First-principles data

HSE12 run on tetragonal Cl5 Cs2 Nb1 Se1(100) surface (space group #107), 7.3 Å thin film finished: calculated direct band gap = 3.343 eV
HSE06 run on hexagonal As1 Sr1(11-20) surface (space group #187), 9.6 Å thin film finished: calculated direct band gap = 0.305 eV
PBEsol run on monoclinic Ba2 Cu2 S5 Th1(010) surface (space group #12), 6.1 Å thin film finished: calculated direct band gap = 0.327 eV
HISS+SOC run on Ba4P2O (space group Cmce), (110) surface, 6.5 Å film finished: calculated direct band gap = 1.396 eV
LDA run on orthorhombic Hg1 S3 Se2 Zn4 (space group #44) finished: calculated direct band gap = 0.895 eV
HSE06 run on α-calcium difluoride(311) surface, 21.2 Å thin film finished: calculated direct band gap = 7.615 eV; vs measured: bulk CaF2 (fluorite, Fm-3m): smallest direct gap = 11.7 eV (single crystal, Γ15-Γ1 interband transition, above exciton peak, reflection spectra)
MVS run on Ca2SiO4 (space group C2/c), (001) surface, 14.9 Å film finished: calculated direct band gap = 5.090 eV
HSE06 run on LaVO4 (space group I41/a), (001) surface, 8.9 Å film finished: calculated direct band gap = 4.571 eV
HSE06+D3(BJ) run on monoclinic Hf3 S5 Se5 Ti2 (space group #8), freestanding sheet, layer count 1 finished: calculated direct band gap = 0.896 eV
r2SCAN run on hexagonal Ag1 Ba2 Li1 P2(11-20) surface (space group #187), 8.9 Å thin film finished: calculated direct band gap = 1.018 eV
r2SCAN run on antifluorite dirubidium oxide(110) surface, 4.7 Å thin film finished: calculated direct band gap = 1.030 eV
MS-PBEl run on orthorhombic Be1 Se3 Te2 Zn4(100) surface (space group #44), 6.1 Å thin film finished: calculated direct band gap = 1.912 eV
HSE12 run on trigonal Cs2 I3 K1(11-20) surface (space group #164), 10.5 Å thin film finished: calculated direct band gap = 4.725 eV
HSE06 run on ScAlO3 perovskite (space group Pnma) finished: calculated direct band gap = 6.771 eV
HSE06 run on tetragonal ordered Cs0.5Li0.5I(001) surface (space group #129), 10.5 Å thin film finished: calculated direct band gap = 4.890 eV
TASK run on rhombohedral calcium zirconium oxide (CaZrO3) (space group #148), (0001) surface, 10.1 Å thin film (remark: doubtful: the result may have an error that comes from the set-up or the analysis) finished: calculated direct band gap = 4.296 eV
LDA run on orthorhombic Al2 As3 In1 (space group #31) finished: calculated direct band gap = 0.696 eV
r2SCAN+SOC run on tetragonal Cs1 Na2 S4 Ta1 (space group #121) finished: calculated direct band gap = 2.929 eV
HSEsol run on rhombohedral Cd2 Hg2 S1 Te3(11-20) surface (space group #160), 9.0 Å thin film finished: calculated direct band gap = 1.639 eV
HSE06 run on tetragonal ordered Cd0.2Zn0.8Te(100) surface (space group #82), 14.6 Å thin film finished: calculated direct band gap = 1.993 eV
HSE06 run on K2NiF4-type dibarium stannate finished: calculated direct band gap = 4.793 eV
optB86b-vdW run on orthorhombic Cd1 Pb2 Se2 Te1(010) surface (space group #71), 12.1 Å thin film finished: calculated direct band gap = 0.236 eV
HSE06@PBE run on SnGe4Te5 (space group Cm), (010) surface, 8.4 Å film finished: calculated direct band gap = 0.898 eV
r2SCAN run on cubic lead disulfide (PbS2) (space group #205), (110) surface, 9.7 Å thin film finished: calculated direct band gap = 1.544 eV
HSE06 run on orthorhombic sodium hydrogen fluoride (NaHF2) (space group #58), (001) surface, 8.6 Å thin film finished: calculated direct band gap = 8.568 eV
r2SCAN+rVV10 run on trigonal Si1 Te3 Y1 (space group #162) finished: calculated direct band gap = 1.313 eV
HSE12s run on CdHg4Se2Te3 (space group R3m), (11-20) surface, 9.0 Å film (remark: doubtful: the cells may differ in a second way, such as a distortion that only some of them made, so their differences needn't come from the stated change) finished: calculated direct band gap = 1.449 eV
HSEsol+SOC run on monoclinic Cd2 Pb2 S3 Te1(010) surface (space group #8), 10.2 Å thin film (remark: doubtful: the cells may differ in a second way, such as a distortion that only some of them made, so their differences needn't come from the stated change) finished: calculated direct band gap = 1.480 eV
HISS run on monoclinic Ga6 S1 Se5 (space group #8), freestanding sheet, 2-layer slab finished: calculated direct band gap = 2.822 eV
HSE06 run on AgCd2GaS4 (space group I-42m), (100) surface, 11.5 Å film finished: calculated direct band gap = 2.284 eV; vs measured: bulk AgCd2GaS4 (Pmn21): band gap = 2.15 eV (300 K)
HSE06+D3(BJ) run on trigonal In1 S1 Sb1 Se2 (space group #156), freestanding sheet, layer count 1 finished: calculated direct band gap = 1.784 eV, harmonic average of the effective mass of holes over crystal directions = 0.386 m₀
r2SCAN run on BaNb2O6 (space group Pbam), (100) surface, 12.1 Å film finished: calculated direct band gap = 3.442 eV; vs measured: bulk BaNb2O6 (C2221): band gap = 3.84 eV (powder, diffuse reflectance)